Computed values

compound, symmetry, case, expt., method, remark, volume [Å³ per atom]
Li2ScInI6, Fm-3m, -, -, PET-OMat-S (machine-learned potential), -, 46.6
cubic CaF2, "Fm-3m, No. 225", -, "volume = 13.59 Å³/atom (298 K, diffraction)", DFT-r2SCAN, -, 13.4
orthorhombic NiSi, "Pmmn, No. 59", -, NiSi (Pnma): volume = 12.15 Å³/atom (diffraction), PET-MAD-S 1.6 (machine-learned potential), -, 11.3
monoclinic HfSi2N4, "Pm, No. 6", uniaxial [010] strain of -3%, -, GFN1-xTB (tight binding), -, 12.4
trigonal Mg2Zn2S3Se, "P3m1, No. 156", biaxially strained by -0.8% in the (0001) plane, -, DFT-PBEsol, -, 21.5
monoclinic CrVTe4, "P2/m, No. 10", -, -, DFT (LDA), -, 24.0
orthorhombic AlB3N4, "Imm2, No. 44", -, -, GFN1-xTB (tight binding), doubtful: it relaxed to a cell whose proportions differ from the given one's by over 8%, 11.5
tetragonal Cu2PbNP, "P4/mmm, No. 123", -, -, DFT-PBE, -, 16.4
tetragonal In2AlSb3, "I-4m2, No. 119", -, -, PET-MAD-S 1.6 (machine-learned potential), -, 33.0
cubic Cr4GeS8, "F-43m, No. 216", -, -, DFT-PBE, "doubtful: the run may have ended in a false, metastable or unconverged electronic or spin state", 16.2
orthorhombic Ca2In, "Pnma, No. 62", biaxially strained by +2% in the (001) plane, unstrained Ca2In (Pnma): volume = 32.53 Å³/atom (diffraction), PET-OMAD-S (machine-learned potential), -, 31.6
trigonal ordered ZnS0.5Se0.5, "P3m1, No. 156", -, -, DFT (LDA), -, 20.2
monoclinic Mn2Fe3Ni5, "P2/m, No. 10", biaxially strained by +1.5% in the (001) plane, -, MEAM (force field), doubtful: it relaxed to a cell whose proportions differ from the given one's by over 8%, 11.8
SrTi2PbO6, P4/mmm, at 2 GPa, -, DFT (LDA), -, 11.5
AlN, -, -, volume = 10.43 Å³/atom (diffraction), DFT (LDA), -, 10.2
orthorhombic BaCuF4, "Cmc21, No. 36", -, volume = 14.46 Å³/atom (diffraction), DFT-PBEsol, -, 14.1